Task: estimate the OFR2 result for Co3Ir3W2 (space group P-6m2, #187) (remark: doubtful: it includes the strain energy of another functional's geometry).
Answer: formation energy -0.20 eV per atom

Q: What does HSE03 give for ordered CdSe0.2Te0.8 (100) (space group I-4m2, #119) (9.1 Å film)?
A: The theoretical E_gap is 1.91 eV.
When bulk CdSe0.2Te0.8 (alloy, F-43m) is measured, the band gap is 1.43 eV (photoluminescence).